First-principles data

compound; symmetry; case; functional; result; experiment
LaTiTaO6; P-31m, trigonal; -; r²SCAN; enthalpy of formation -3.4 eV atom⁻¹; -
Ca2ZnN2; I4/mmm; -; HSEsol; theoretical band gap Eg 1.6 eV; band gap 1.6 eV (crystalline Ca2ZnN2, powder)
PbThO4; P2_1/c, monoclinic; -; r²SCAN+rVV10; magnetic moment 0.0 Bohr magnetons per atom; -
Ac2Au; Pnma, orthorhombic; (210) face; r²SCAN; surface energy 0.7 J m-2; -
K2PtO2; I4/mmm, tetragonal; -; r²SCAN+rVV10; "volumetric mass density 4.98 g/cc; E_compound − E_competing phases 52 meV per atom; E_coh 3.92 eV atom⁻¹"; -
Fe5Co3; Im-3m, cubic; -; PBEsol; "ρph(300 K) along the most conductive axis 2.77 μΩ·cm; mean spin polarization of the phonon-limited electrical conductivity 89 %; magnitude of the average transport spin polarization (electron–phonon scattering only) 89 %; maximum current spin polarization in any direction (electron–phonon scattering only) 89 %"; -
Ta2NbB6; P6/mmm; -; PBEsol; bulk modulus 314 GPa; -
Zn15InGe15BiSb32; P1; -; HSEsol; magnetic moment 0.0 Bohr magnetons per atom; -
Zn3Re4Si5O6N10; Cm, monoclinic; nonmagnetic calculation; r²SCAN; mean atomic volume 10 Å³/atom; -
WMoTe4; Pm; -; vdW-DF-cx; mean atomic volume 25 Å³/atom; -
HgSb2O6; P-31m; -; r²SCAN+D4; mean atomic volume 13 Å³/atom; -
CrVO4-type VPO4; Cmcm; -; r²SCAN; mean atomic volume 11 Å³/atom; volume 10.65 Å³/atom (diffraction)
CdBe3Te4; I-42m, tetragonal; -; an optimally tuned hybrid (PBE-based, with a spin-orbit correction); theoretical lowest direct band gap minus fundamental band gap from the optimally tuned hybrid 0.02 eV; -
ZrGaAlSi; I-4m2, tetragonal; -; r²SCAN; "modulus of rigidity 67 GPa; tensile modulus 168 GPa"; -
CaZrO3; R3c; (11-20) surface; r²SCAN; valence band maximum below the vacuum level 6.2 eV; -
Sr2Pt2Al; Ibam, orthorhombic; -; r²SCAN; theoretical band gap Eg 0.0 eV; -
Mg2Sn3O8; P-1, triclinic; -; a fit to the RPA's screening (on r²SCAN's bands); inverse range of the dielectric screening 1.42 Å⁻¹; -
Sr2MnTiO6; P63/mmc; -; r²SCAN; magnetic moment 0.0 Bohr magnetons per atom; -
Cu16Se3S5; Pm, monoclinic; -; PET-MAD corrected by r²SCAN, by classical dynamics; "activation energy for Cu diffusion in the perfect crystal from MD with a DFT-corrected potential 0.19 eV; log Dtr (or upper bound) for Cu in the ideal lattice at T = 600 K -4.98 log₁₀ of cm²/s; log₁₀ σ_Cu (ionic, 600 K, perfect crystal, MD with DFT-corrected potential, value or upper limit) 0.25 S/cm"; -
Sn2SeS3; R-3m, rhombohedral; -; r²SCAN+rVV10; bulk modulus 46 GPa; -
NiCoTe2; P-3m1, trigonal; (01-11) face; r²SCAN; surface energy 0.2 J m-2; -
Y4Sb3O; I-42d; -; r²SCAN; "modulus of rigidity 29 GPa; tensile modulus 76 GPa"; -
In7AlSb8; F-43m, cubic; -; r²SCAN+rVV10; mean atomic volume 34 Å³/atom; -
Cs2Ba4Ag20Au3; R3m, rhombohedral; -; r²SCAN+rVV10; mean atomic volume 24 Å³/atom; -
Ti3Cu4Sn4; I-42m; -; r²SCAN, harmonic; "lowest zone-center optical phonon frequency from r2SCAN (imaginary modes shown as negative) 59 1/cm; highest optical phonon frequency at the Gamma point calculated with r2SCAN without LO/TO splitting 266 1/cm; lowest cell-doubling phonon frequency (r2SCAN, negative if imaginary) 37 1/cm; largest imaginary phonon frequency (r2SCAN, given as negative, 0 if none) 0 1/cm; maximum phonon energy ħω_max (r²SCAN) 267 1/cm; mean vibrational frequency from the r²SCAN functional 174 1/cm"; -
K16Cd8Te15; P1, triclinic; -; r²SCAN+rVV10; mean atomic volume 38 Å³/atom; -
WMo2C2O2; R-3m, rhombohedral; -; r²SCAN+rVV10, harmonic; "lowest zone-center optical phonon frequency from r2SCAN (imaginary modes shown as negative) 19 1/cm; highest optical phonon frequency at the Gamma point calculated with r2SCAN without LO/TO splitting 749 1/cm; lowest cell-doubling phonon frequency (r2SCAN, negative if imaginary) 13 1/cm; largest imaginary phonon frequency (r2SCAN, given as negative, 0 if none) 0 1/cm; maximum phonon energy ħω_max (r²SCAN) 749 1/cm; mean vibrational frequency from the r²SCAN functional 440 1/cm"; -
Cs2La2Ti3O10; I4/mmm, tetragonal; -; r²SCAN; mean atomic volume 15 Å³/atom; -
Sc13Ru7IrPt6Si; P1, triclinic; -; r²SCAN; "volumetric mass density 9.69 g/cc; E_compound − E_competing phases 51 meV per atom; E_coh 6.06 eV atom⁻¹; DOS at the Fermi level 0.20 per eV per atom"; -
PrCo2Ge2; I4/mmm, tetragonal; -; r²SCAN; mean atomic volume 17 Å³/atom; -
CdS2; P2_1/c, monoclinic; -; the study of doping limits (r²SCAN+rVV10, against HSE06's band edges); "n-type Fermi-level pinning position below the conduction band edge 1.09 eV; p-type Fermi level limit above Ev -0.76 eV"; -
RbCaH3; Pm-3m; -; r²SCAN+rVV10; enthalpy of formation -0.5 eV atom⁻¹; -